Computed values

With DFT (LDA), we obtain for AgF$_6$Ti in P$\bar{1}$, No. 2 (remark: doubtful: it includes the strain energy of another functional's geometry) a heat of formation of -2.67 eV atom⁻¹.
Calculations on Nb$_3$Sb in Pm$\bar{3}$n, No. 223 (pressure: 4 GPa) with DFT-r2SCAN yield an atomic volume of 18.0 Å³ per atom. Measurements on Nb3Sb (Pm-3n) at ambient pressure find a volume of 18.19 Å³/atom (diffraction).
Calculations on BIr in Cmcm, No. 63 with r2SCAN+rVV10+SOC yield a density of states within about 0.2 eV of the Fermi energy of 0.187 states/eV per atom and a ⟨v$_F$⟩ of 5.980 10⁵ m/s.
Calculations on CaH$_6$RuSr in F$\bar{4}$3m, No. 216 with WC yield a computed energy gap of 2.25 eV.